Q: What does optB88-vdW give for HfSn$_{4}$Se$_{9}$Te (P3m1)?
A: The V/N is 27.6 Å^3/atom.

Q: What does OFR2 give for Au$_{2}$Cu$_{3}$ (I4/mmm) (under 3 GPa)?
A: The V/N is 13.5 Å^3/atom.

Q: What does r2SCAN give for Y$_{2}$PdSi (Amm2)?
A: The V/N is 22.5 Å^3/atom.

Q: What does r2SCAN+D3(BJ) give for Sc$_{3}$H$_{2}$FBr$_{3}$I$_{3}$ (Cm)?
A: The V/N is 22.1 Å^3/atom.

Q: What does PBEsol give for InTe (Fm-3m) (-1.2% biaxial strain in the (111) plane)?
A: The V/N is 28.9 Å^3/atom.
Measurements on unstrained InTe (Fm-3m) find a volume of 29.22 Å³/atom (diffraction).

Task: estimate the rigid-ion Morse (force field) result for Mg$_{2}$TiGeO$_{6}$ (C2/m).
Answer: V/N 9.7 Å^3/atom

Q: What does rVV10 give for AsO2 (Im-3m)?
A: The V/N is 12.3 Å^3/atom.
In experiments on AsO2 (Pnma), the volume is 13.63 Å³/atom (diffraction).

Task: estimate the r2SCANh result for Cd5SSe4 (R3m).
Answer: V/N 28.0 Å^3/atom

Task: estimate the r2SCAN result for KBeSb (P-6m2).
Answer: V/N 27.9 Å^3/atom

Q: What does PBEsol give for In2SnI4 (C2/m) (at 1 GPa)?
A: The V/N is 35.6 Å^3/atom.

Q: What does r2SCAN50 give for Zn$_{2}$TaN$_{3}$ (Cmc2$_{1}$)?
A: The V/N is 12.4 Å^3/atom.

Task: estimate the HSE12+SOC result for InCuSb (F$\bar{4}$3m).
Answer: V/N 22.4 Å^3/atom

Q: What does PET-OMAD-S+D3(BJ) (machine-learned potential) give for Na2HgSiS2Se2 (C2)?
A: The V/N is 21.9 Å^3/atom.

Task: estimate the PBEsol result for KScO$_{2}$ (P6$_{3}$/mmc).
Answer: V/N 13.5 Å^3/atom

Q: What does HISS give for Cu2P (Fm-3m)?
A: The V/N is 13.6 Å^3/atom.

Q: What does r2SCAN+D3(BJ) give for LaAuSn (P6$_{3}$mc) (-2% (0001) biaxial strain)?
A: The V/N is 25.6 Å^3/atom.

Task: estimate the WC result for zinc-blende BeS.
Answer: V/N 14.3 Å^3/atom

Q: What does HSE06 give for BaTiP$_{2}$O$_{8}$ (P$\bar{3}$m1)?
A: The V/N is 14.1 Å^3/atom.

Q: What does PET-OMat-S (machine-learned potential) give for W$_{2}$Ti (Cmmm)?
A: The V/N is 16.1 Å^3/atom.

Task: estimate the PET-OMat-S (machine-learned potential) result for NaLuTe$_{2}$ (R$\bar{3}$m).
Answer: V/N 31.2 Å^3/atom

Q: What does r2SCAN give for In$_{2}$AlGa$_{2}$P$_{4}$As (Cm)?
A: The V/N is 22.8 Å^3/atom.

Task: estimate the LDA result for CsRbPtH2 (R3m).
Answer: V/N 27.2 Å^3/atom

Q: What does r2SCAN give for Sn$_{2}$PbSi (I$\bar{4}$2d) (uniaxially strained by +2% along [110])?
A: The V/N is 32.6 Å^3/atom.

Q: What does HSE06 give for Tl$_{3}$VSe$_{4}$ (I$\bar{4}$3m)?
A: The V/N is 30.5 Å^3/atom.